[BEEF-vdW] In1 Ir1 Li2 (space group F-43m): ΔHf = -0.27 eV per atom
[PET-OMat-S (machine-learned potential)] Cd1 O4 Sn1 Zn1 (space group Imma) (remark: without LO-TO splitting): maximum zone-center phonon frequency (no LO-TO splitting) = 559 1/cm
[WC] Al1 Ni4 Zn3 (space group I4/mmm), at 2.5 GPa: density of states N(E) averaged over approximately EF ± 0.2 eV = 0.378 states/eV per atom
[HSE06+BSE] Hf1 Nb1 O6 Y1 (space group P-31c), cell parameters taken from LaHfNbO6: lowest direct exciton binding energy = 1.157 eV, spectral position of the lowest-energy bright exciton = 4.086 eV, RI at 589 nm (incl. excitons) = 2.141
[PBEsol] AlB2-type ZrB2, under uniaxial strain of -0.8% in the [1-100] direction: frequency of the lowest Γ-point optical mode (negative values denote imaginary frequencies) = 459.4 1/cm
[PBEsol] Pd2 V1 Zn1 (space group Fmmm): density of states N(E) averaged over approximately EF ± 0.4 eV = 0.860 states/eV per atom, isotropic shear modulus μ (Hill approximation) = 70.35 GPa, VRH Young's modulus = 186.6 GPa, maximum zone-centre vibrational frequency of the computational cell = 251.5 1/cm, largest local magnetic moment (spin contribution) = 1.535 μB, Hill-averaged Poisson ratio = 0.326
[PET-OMat-S (machine-learned potential)] Li2 Mg1 S1 Se3 Sn1 (space group Cm): frequency of the lowest Γ-point optical mode (negative values denote imaginary frequencies) = 69.14 1/cm
[HSE06] BaCuSn (space group P63/mmc) (remark: without LO-TO splitting): maximum zone-center phonon frequency (no LO-TO splitting) = 166 1/cm
[TM] Pt3 Sr1 Tl2 (space group P6/mmm): density of states N(E) averaged over approximately EF ± 0.2 eV = 0.292 states/eV per atom
[LDA] Cu2 Ni1 Zn1 (space group P4/mmm) (remark: doubtful): ⟨vF⟩ = 6.360 10⁵ m/s
[r²SCAN-L] Cu1 Ir1 Rh1 Si1 (space group F-43m): volume = 12.8 Å^3/atom
[PBEsol] Al2 Cu1 (space group C2/c): volume = 14.3 Å^3/atom; vs expt.: Al2 Cu1 (I4/mcm): volume 14.96 Å³/atom (diffraction)
[r²SCAN] Al2 Ca1 Te4 (space group P4/nbm), +1% biaxial strain parallel to (001), zero out-of-plane strain: static relative permittivity = 13.7
[TPSSh] Al1 Ga1 In2 P2 Sb2 (space group Cm), -2.4% biaxial strain parallel to (010), zero out-of-plane strain: theoretical energy band gap = 1.25 eV
[r²SCAN] MgAl2O4 spinel (space group Fd-3m), under uniaxial strain of +2% in the [110] direction (remark: without LO-TO splitting): maximum zone-center phonon frequency (no LO-TO splitting) = 762 1/cm; vs expt.: unstrained MgAl2O4 (cubic spinel, Fd-3m): highest zone-centre phonon 768 cm⁻¹ (single crystal, confocal Raman)
[PBEsol] As1 Cd4 I2 Sb1 (space group I-4): ΔHf = -0.28 eV per atom